{"compound": "TaHfInC", "space_group": "P-6m2", "method": "r2SCAN+SOC", "atomic volume [Å^3/atom]": 16.3}
{"compound": "Hg4Pb2STe5", "space_group": "P3m1", "method": "PET-OMAD-S (machine-learned potential)", "atomic volume [Å^3/atom]": 36.0}
{"compound": "SnPbIn2Rb2", "space_group": "P4mm", "method": "DFT-PBEsol", "atomic volume [Å^3/atom]": 35.5}
{"compound": "SnTiCa2O6", "space_group": "Fm-3m", "method": "mBEEF", "atomic volume [Å^3/atom]": 12.3}
{"compound": "HfNb3PdIn", "space_group": "P1", "method": "DFT-PBEsol", "atomic volume [Å^3/atom]": 17.9}
{"compound": "WBaS4", "space_group": "I4_1/a", "method": "PET-OMat-S (machine-learned potential)", "atomic volume [Å^3/atom]": 29.4}
{"compound": "Pb5Sn3Rh4", "space_group": "P-43m", "method": "DFT-HSE06", "atomic volume [Å^3/atom]": 22.7}
{"compound": "Ga2InP2As", "space_group": "I-4m2", "system": "(001)-plane biaxial strain: +2.4%", "method": "PET-OMat-S (machine-learned potential)", "atomic volume [Å^3/atom]": 24.2}
{"compound": "θ-CuAl2", "method": "rMS-RPBEl", "atomic volume [Å^3/atom]": 14.7, "measured": "volume 14.96 Å³/atom (diffraction)"}
{"compound": "Na2SrSbF", "space_group": "P4/mmm", "method": "MS2", "atomic volume [Å^3/atom]": 23.3}
{"compound": "Ga3InPt4Ge4", "space_group": "P-43m", "method": "DFT-r2SCAN", "atomic volume [Å^3/atom]": 18.3}
{"compound": "chalcopyrite silver gallium telluride", "method": "DFT-r2SCAN", "atomic volume [Å^3/atom]": 30.7, "measured": "volume 29.51 Å³/atom (diffraction)"}
{"compound": "HfSi3C4", "space_group": "Amm2", "method": "DFT-r2SCAN", "atomic volume [Å^3/atom]": 11.7}
{"compound": "Al2CuNiPt2Ti2", "space_group": "P-4m2", "method": "DFT-r2SCAN", "atomic volume [Å^3/atom]": 14.1}
{"compound": "Mg3HfZrTiN6", "space_group": "C2", "method": "DFT-r2SCAN", "atomic volume [Å^3/atom]": 10.8}
{"compound": "InGaAlP3", "space_group": "P63mc", "method": "DFT-PBEsol", "atomic volume [Å^3/atom]": 21.9}